[r2SCAN] AgAlSe2 in P-4m2, -1.5% biaxial strain in the (001) plane: lattice parameter a = 3.879 angstrom, unit-cell edge length c = 6.441 angstrom, mass density = 5.016 g/cm^3, nearest-neighbor distance averaged over all atoms = 2.463 angstrom, shortest bond length from Al to its first coordination sphere = 2.401 angstrom, distance from aluminum to the furthest atom in its first coordination sphere = 2.401 angstrom; vs expt.: unstrained AgAlSe2 (chalcopyrite, I-42d): density = 5.07 g/cm³ (X-ray)
[PBEsol] Ca4GeS5 in I4: lattice parameter a = 8.853 angstrom, unit-cell edge length c = 5.612 angstrom, mass density = 2.970 g/cm^3, nearest-neighbor distance averaged over all atoms = 2.716 angstrom
[r2SCAN] FePd4Au in Pmmm: lattice parameter a = 2.792 angstrom, b lattice parameter = 3.829 angstrom, unit-cell edge length c = 8.415 angstrom, mass density = 12.52 g/cm^3, nearest-neighbor distance averaged over all atoms = 2.699 angstrom, mean separation ⟨d⟩ between iron and its 12 closest neighbors = 2.725 angstrom
[r2SCAN] PdGe in P2_13, under 5 GPa pressure: lattice parameter a = 4.951 angstrom, mass density = 9.800 g/cm^3, nearest-neighbor distance averaged over all atoms = 2.621 angstrom, shortest bond length from Pd to its first coordination sphere = 2.621 angstrom, distance from palladium to the furthest atom in its first coordination sphere = 3.062 angstrom, volume strain ε_V = -3.428 %
[r2SCAN] alpha-ZnP2, under uniaxial strain of -2.25% in the [001] direction: lattice parameter a = 5.090 angstrom, unit-cell edge length c = 18.02 angstrom, mass density = 3.622 g/cm^3, nearest-neighbor distance averaged over all atoms = 2.222 angstrom, shortest bond length from Zn to its first coordination sphere = 2.329 angstrom, distance from zinc to the furthest atom in its first coordination sphere = 2.387 angstrom; vs expt.: unstrained ZnP2 (P43212): a = 5.073, c = 18.57 Å (quoted from Bodnar et al.); unstrained ZnP2 (tetragonal, P41212): density = 3.51 g/cm³
[r2SCAN] ordered Sc0.5Al0.5N in P4/mmm: lattice parameter a = 3.049 angstrom, unit-cell edge length c = 4.324 angstrom, mass density = 4.127 g/cm^3, nearest-neighbor distance averaged over all atoms = 2.156 angstrom, shortest bond length from Sc to its first coordination sphere = 2.156 angstrom, distance from scandium to the furthest atom in its first coordination sphere = 2.162 angstrom
[r2SCAN] Na2LaTlI6 in R3, under 3 GPa pressure: lattice parameter a = 7.813 angstrom, unit-cell edge length c = 21.18 angstrom, mass density = 5.119 g/cm^3, nearest-neighbor distance averaged over all atoms = 3.054 angstrom, shortest bond length from Na to its first coordination sphere = 3.006 angstrom, distance from sodium to the furthest atom in its first coordination sphere = 3.095 angstrom
[r2SCAN] YScAl2O6 in R-3: lattice parameter a = 5.214 angstrom, unit-cell edge length c = 14.94 angstrom, mass density = 4.020 g/cm^3, nearest-neighbor distance averaged over all atoms = 1.924 angstrom